Q: What does DFT (PBEsol) give for BaRuIn₃ (space group Pm-3m)?
A: The lowest zone-centre optic mode frequency (negative when imaginary) is 59.82 cm^-1.

Q: What does DFT (LDA) give for MgZn₃Ge₂O₈ (space group Cm)?
A: The orientationally averaged effective hole mass (harmonic average) is 1.353 mₑ.

Task: estimate the HSEsol result for Ba₆STeSe₄ (space group C2/m).
Answer: calculated band gap Eg 2.60 eV

Q: What does hybrid DFT (HSE06) give for Sr₂PtZn (space group P4/mmm)?
A: The density of states within about 0.2 eV of the Fermi energy is 0.516 states/eV per atom.

Q: What does DFT (PBEsol) give for cubic CsCdCl3 (space group Pm-3m) (+3% biaxial strain in the (001) plane)?
A: The average volume per atom is 29.4 Å3/atom.
When unstrained CsCdCl3 (Pm-3m) is measured, the volume is 28.12 Å³/atom (diffraction).

Task: estimate the DFT (r2SCAN) result for Nb₄Rh₄Sn₃Sb (space group P-43m) (-1% (111) biaxial strain).
Answer: average volume per atom 19.4 Å3/atom

Q: What does MACE-MPA-0+D3(BJ) (machine-learned potential) give for InAlPAs (space group Pmm2) (-1.2% (010) biaxial strain)?
A: The strain energy Es is 3.197 meV/atom and the mean in-plane stress (negative in compression) is -1.791 GPa.

Q: What does DFT (PBEsol) give for Cu₂CdGeSeTe₃ (space group Cm) (+0.75% (001) biaxial strain)?
A: The density of states within about 0.2 eV of the Fermi energy is 0.055 states/eV per atom, the strain energy Es is 0.568 meV/atom and the mean in-plane stress (negative in compression) is 0.453 GPa.

Task: estimate the rVV10 result for HfSn₃SSe₇ (space group P3m1).
Answer: average volume per atom 26.3 Å3/atom

Q: What does PET-MAD-S 1.6 (machine-learned potential) give for Zr3GeO8 (space group C2/m) (remark: without LO-TO splitting)?
A: The maximum zone-center phonon frequency (no LO-TO splitting) is 794 cm^-1.

Task: estimate the DFT (LDA) result for YZn2Ge (space group P4/mmm) (+0.8% biaxial strain in the (001) plane).
Answer: average volume per atom 17.5 Å3/atom

Q: What does hybrid DFT (HSE06) give for V₃Pd₂ (space group I4/mmm)?
A: The density of states within about 0.4 eV of the Fermi energy is 0.591 states/eV per atom.

Task: estimate the DFT (PBEsol) result for Sc₂Mn₂RuSn (space group C2/m).
Answer: average volume per atom 15.7 Å3/atom

Q: What does WC give for RuPdNi2 (space group P4/mmm)?
A: The density of states within about 0.2 eV of the Fermi energy is 1.754 states/eV per atom and the mean Fermi speed is 2.562 10⁵ m/s.

Task: estimate the SCAN result for MgAuAgIn (space group F-43m) (using the MgIrAgIn cell parameters).
Answer: density of states within about 0.2 eV of the Fermi energy 0.193 states/eV per atom and mean Fermi speed 14.49 10⁵ m/s

Task: estimate the DFT (PBEsol) result for scandium tantalate (space group I-4m2).
Answer: C13 123.8 GPa, C33 190.2 GPa, C44 32.66 GPa, Poisson's ratio (Voigt–Reuss–Hill average) 0.358, longitudinal acoustic velocity (polycrystalline average) 6.393 km s⁻¹ and isotropic aggregate VS 3.007 km s⁻¹

Q: What does DFT (PBEsol) give for Ga₂Se₂Te (space group Immm)?
A: The average volume per atom is 23.9 Å3/atom.
In the lab, Ga2Se2Te (I41md) shows a volume of 28.26 Å³/atom (diffraction).

Q: What does DFT (PBEsol) give for Sr5CaGa4As8 (space group C2) (remark: doubtful)?
A: The total (electronic + ionic) dielectric constant is 20.0.

Q: What does rSCAN give for LuSeCl (space group F-43m)?
A: The average volume per atom is 24.4 Å3/atom.

Q: What does SevenNet-0 (machine-learned potential) give for Cu6AlGe (space group P-6m2)?
A: The average volume per atom is 12.6 Å3/atom.

Task: estimate the DFT (r2SCAN) result for ZrRhSi (space group Pnma).
Answer: average volume per atom 16.0 Å3/atom

Task: estimate the DFT (r2SCAN) result for CaNi₂Al (space group R-3m).
Answer: (ρλ)_ab 7.755 10⁻¹⁶ Ω m² and c-axis resistivity–mean free path product 35.12 10⁻¹⁶ Ω m²

Task: estimate the SCAN+rVV10 result for ZnIn₂TiO₆ (space group R3) (uniaxial strain ε = -4.5% along [0001]).
Answer: strain energy Es 13.14 meV/atom and uniaxial stress (+ tensile, − compressive) -7.917 GPa

Q: What does r²SCAN50+SOC give for Ba3MoS6 (space group C2/m)?
A: The calculated band gap Eg is 2.63 eV.